Calculated properties

Q: What does HSE06 give for TiHfLi4Na4O8 [P-1]?
A: The calculated minimum direct band gap is 4.524 eV.

Task: estimate the LDA result for WSBr2I2 [P1].
Answer: calculated minimum direct band gap 0.736 eV

Q: What does r²SCAN give for Mg2GeO4 [C2/m] (lattice fixed to that of Mg2SnO4) (remark: doubtful: a control may not isolate what it is meant to, or may not be quite as described)?
A: The calculated minimum direct band gap is 3.582 eV.
Experiment gives Mg2GeO4 (spinel, Fd-3m) an optical gap of 5.1 eV (film, spectroscopic ellipsometry).

Task: estimate the LAK result for Li5NBr2 [Immm] (biaxially strained by +1.5% in the (001) plane).
Answer: calculated minimum direct band gap 2.966 eV

Task: estimate the PBE0 result for C2H5F6N2As [P21/c].
Answer: calculated minimum direct band gap 8.393 eV

Task: estimate the HSE06+D3 result for Ga3In5Te4Se4 [P3m1] (biaxially strained by -1% in the (0001) plane).
Answer: calculated minimum direct band gap 0.907 eV, strain energy per atom 1.844 meV/atom and average in-plane normal stress (+ tensile, − compressive) -0.898 GPa

Q: What does M06 give for theta-Al2O3 [C2/m]?
A: The calculated minimum direct band gap is 7.885 eV.
In experiments on Al2O3 (corundum, R-3c), the band gap is 9.1 eV (300 K, normal-incidence specular reflectance).

Q: What does HSE06 give for ZnLi2Br2I2 [P1]?
A: The calculated minimum direct band gap is 4.546 eV and the direction-averaged hole mass mh (harmonic mean) is 1.232 m0.

Task: estimate the HSE06@PBE result for AlBaGeH [P3m1] (+1.5% [0001] uniaxial strain).
Answer: calculated minimum direct band gap 1.649 eV

Task: estimate the HSE06 result for Ge3Sn2SeTe4 [Imm2].
Answer: calculated minimum direct band gap 0.351 eV

Task: estimate the HISS result for beta-SnSe.
Answer: calculated minimum direct band gap 0.899 eV
In experiments on SnSe (orthorhombic (GeS-type, Pnma)), the smallest direct gap is 1.07 eV (single crystal, 20 K, photoreflectance).

Q: What does HSEsol give for hexagonal close-packed Ar?
A: The calculated minimum direct band gap is 10.17 eV.
As measured, Ar (fcc, Fm-3m) has a band gap of 14.2 eV.